Computed values

K2LiFeH6 in P4/mmm | AM05 | calculated bandgap: 0.00 eV
LaAgTa<sub>2</sub>O<sub>7</sub> in I-4m2, -2% uniaxial strain parallel to [110] | r²SCAN+D3(BJ) | calculated bandgap: 1.67 eV
Li2IrO3 in C2/m, +3% uniaxial strain along [001] | AM05 (remark: doubtful: the gap is so narrow that the bands may be crossed or inverted) | calculated bandgap: 0.07 eV
Ba<sub>2</sub>BiTaO<sub>6</sub> in R-3 | revPBE | calculated bandgap: 2.59 eV [expt.: Ba2BiTaO6 (R-3): band gap 3.2 eV (film, 40 nm, optical absorption)]